formula; space group; case; method; remark; result; observed
BaCa5Sr3Mg3; No. 35; -; r2SCAN meta-GGA; -; "near-Fermi-level density of states (DOS, window half-width ≈ 0.4 eV) 1.034 states/eV per atom; maximum zone-centre vibrational frequency of the computational cell 188.5 1/cm; alloy formation enthalpy from the P4/mmm parent compounds Ba2SrMg and Ca2SrMg 7.532 meV per atom"; -
PdPtF6; No. 148; -; DFT (PBEsol); -; E_f -1.20 eV atom⁻¹; -
CsK2Cl3; P-3m1; -; PET-MAD-S 1.6+D3(BJ) (machine-learned potential); -; E_f -2.31 eV atom⁻¹; -
AlInSb2; No. 115; -; B3PW91; -; calculated band gap 1.48 eV; -
RuWO5; Amm2; -; HISS; -; calculated band gap 0.00 eV; -
SrAgO2; No. 123; -; PBEsol+D3(BJ); -; "near-Fermi-level density of states (DOS, window half-width ≈ 0.2 eV) 0.153 states/eV per atom; ⟨v_F⟩ 8.286 10⁵ m/s"; -
Y4AsP2Te; No. 65; -; DFT (PBEsol); without LO-TO splitting; highest Γ-point phonon frequency 269 1/cm; -
ScNb2B6; No. 191; -; HSE06 hybrid DFT; -; E_f -0.95 eV atom⁻¹; -
MgHfN2; No. 166; -; PET-OMAD-S (machine-learned potential); -; V/N 11.1 A^3/atom; -
Sn2Si2CGe3; No. 38; pressure: 8 GPa; HSE06 hybrid DFT; -; V/N 19.7 A^3/atom; -
chalcopyrite AgGaS2; No. 122; -1.2% uniaxial strain parallel to [110]; DD-r2SCANH; -; calculated band gap 2.60 eV; unstrained AgGaS2 (I-42d): band gap 2.73 eV
In6AlP6Sb; No. 160; -; MACE-MPA-0 (machine-learned potential); -; V/N 26.9 A^3/atom; -
ScGa2N3; No. 44; -; DFT (PBEsol); -; ε_s 11.7; -
ZrNbSb; No. 139; +2% (100) biaxial strain, out-of-plane dimension fixed; HSE06 hybrid DFT; -; "near-Fermi-level density of states (DOS, window half-width ≈ 0.2 eV) 0.481 states/eV per atom; E_strained − E_unstrained 15.32 meV per atom; ⟨σ_∥⟩ (tension positive) 5.627 GPa"; -
Au3TaSeTe3; No. 160; -; DFT (PBEsol); -; calculated min. direct gap 1.208 eV; -
AuCuAl2Se4; I-4; +3.38% shear strain between [100] and [001]; HSE06 hybrid DFT; -; lowest optical-branch frequency at the BZ center (negative for an imaginary mode) 23.31 1/cm; -
LaPtIrGe2; I-4m2; -; DFT (PBEsol); -; "lowest optical-branch frequency at the BZ center (negative for an imaginary mode) 89.27 1/cm; basal-plane ρ_e-ph at 300 K 52.05 micro-ohm cm; e-ph resistivity at 300 K (I ∥ c) 28.66 micro-ohm cm; total EPC strength λ 0.460; electron mean free path at 300 K 4.754 nm"; -
FePdCu2; No. 99; -; EAM (force field); -; lowest optical-branch frequency at the BZ center (negative for an imaginary mode) 116.7 1/cm; -
Ga2AlB2P5; No. 160; -; vdW-DF-cx; -; m_e* 0.42 m_e; -
SrSbO2Cl; No. 63; -; DFT-LDA; -; m_e* 0.69 m_e; -
ZnAl4P4S; No. 160; -; MACE-MPA-0 (machine-learned potential); -; E_f -0.67 eV atom⁻¹; -
TaTi3Co2; No. 42; -; DFT (PBEsol); -; V/N 14.4 A^3/atom; -
PdCu6Zn; No. 123; -; HSE06 hybrid DFT; doubtful: it includes the strain energy of another functional's geometry; E_f -0.11 eV atom⁻¹; -
Al2PSb; R3m; -; DFT (PBEsol); -; V/N 24.5 A^3/atom; -
TaNi2; P6/mmm; -; MACE-MPA-0 (machine-learned potential); -; V/N 13.1 A^3/atom; TaNi2 (I4/mmm): volume 13.11 Å³/atom (diffraction)
NbWS4; P2/m; -; HISS+SOC; doubtful: it includes the strain energy of another functional's geometry; alloy formation enthalpy from the P-3m1 parent compounds NbS2 and WS2 7.971 meV per atom; -
CsCl-type MnPd; -; +2% (110) biaxial strain, out-of-plane dimension fixed; HISS; not the ground state; "near-Fermi-level density of states (DOS, window half-width ≈ 0.2 eV) 0.335 states/eV per atom; spin polarization near the Fermi level -16.76 %; largest single-site spin moment (m_max) 4.598 μB; E_strained − E_unstrained 7.170 meV per atom; ⟨σ_∥⟩ (tension positive) 4.219 GPa"; unstrained MnPd (CuAuI type, P4/mmm): ordered moment 4.4 μB (for Mn, 298 K, neutron diffraction)
LiMgLaPd2; No. 119; +1.6% strain along [100], no Poisson relaxation; PET-OMAD-S (machine-learned potential); -; lowest optical-branch frequency at the BZ center (negative for an imaginary mode) 69.91 1/cm; -
InGa2Al2P5; No. 119; -; DFT (PBEsol); -; bulk elastic modulus 82 GPa; -
ZrGeSb; No. 129; +2% strain along [001], no Poisson relaxation; r2SCAN meta-GGA; -; "nearest-neighbor distance averaged over all atoms 2.867 Å; shortest Ge–neighbor distance in the first coordination shell 2.704 Å; maximum first-shell Ge–neighbour separation r_max 2.919 Å"; -
Pt2AgCu; No. 99; -; r2SCAN+rVV10; -; E_f -0.04 eV atom⁻¹; -
In5P4Sb; No. 44; -; DFT (PBEsol); -; E_f -0.16 eV atom⁻¹; -